Calculated properties

YB3O6 (C2) by DFT-r2SCAN → V/N 11.8 Å3/atom
ScO2 (C2/m) by DFT-r2SCAN → V/N 10.5 Å3/atom
tetragonal Fe3B (I-4) by DFT-r2SCAN → V/N 9.9 Å3/atom
MnFeGe (P3m1) by DFT-r2SCAN → V/N 13.4 Å3/atom
K2Cu2ThS4 (C2/m) by DFT-r2SCAN → V/N 23.1 Å3/atom
Sr8P5F (P1) by r2SCAN+rVV10 → V/N 28.0 Å3/atom
Co7Pd24Pb (Pm-3m) by DFT-r2SCAN → V/N 14.6 Å3/atom
BaOsGa3 (Pm-3m) by DFT-PBEsol → V/N 22.4 Å3/atom
Bi3InTe6 (R3m) by HSE06+D3 → V/N 31.6 Å3/atom
CrMo31O48 (R3) by r2SCAN+U → V/N 12.0 Å3/atom
Er2Tl3In3 (Pmmm) by r2SCAN+rVV10 → V/N 24.5 Å3/atom
Ba3SrTi4O12 (R3m), no spin by r2SCANh → V/N 12.7 Å3/atom
RbAg3Sb2 (C2/m) by DFT-r2SCAN → V/N 26.8 Å3/atom
Ag16Ta15TcO48 (P1) by DFT-r2SCAN → V/N 12.1 Å3/atom
Sr3Mg8Mn(PO4)8 (P-3) by PBE0 → V/N 13.5 Å3/atom
Cd2GeS4 (I-42m) by DFT-HSE06 → V/N 25.7 Å3/atom
Ti3Sn2O10 (P4_2/mnm) by r2SCAN+rVV10 → V/N 11.0 Å3/atom
BiAl7C32N16H32Br24 (C2) by r2SCAN+D4 → V/N 15.8 Å3/atom
K4CdAs2 (R-3m) by DFT-r2SCAN → V/N 38.4 Å3/atom [observed: volume 38.42 Å³/atom (diffraction)]
MgNi4O8 (R3m) by r2SCAN+U → V/N 10.2 Å3/atom
Ca7MgGe16O40 (P1) by DFT-HSE06 → V/N 11.3 Å3/atom
AgHf8Zr7O32 (P1) by DFT-r2SCAN → V/N 11.3 Å3/atom
LaNi5Si3 (Cmcm) by DFT-r2SCAN → V/N 13.9 Å3/atom
Pt4Ag (R-3m) by DFT-r2SCAN → V/N 15.6 Å3/atom
Dy5Zn3 (I4/mcm) by DFT-r2SCAN → V/N 25.1 Å3/atom
PbZrO4 (P2_12_12) by DFT-r2SCAN → V/N 12.8 Å3/atom
VCd16Sn15As24P8 (P1) by r2SCAN+rVV10 → V/N 27.0 Å3/atom
CoSbSe (P2/m) by DFT-r2SCAN → V/N 18.9 Å3/atom
GaAl3N4 (Cm) by DFT-HSE06 → V/N 10.6 Å3/atom
MnFe5Al6 (Cmmm) by DFT-r2SCAN → V/N 13.0 Å3/atom
2H-LiNbSe2 by DFT-HSE06 → V/N 17.9 Å3/atom
Sc10Ga3Sb3 (P-62m) by r2SCAN+rVV10 → V/N 21.7 Å3/atom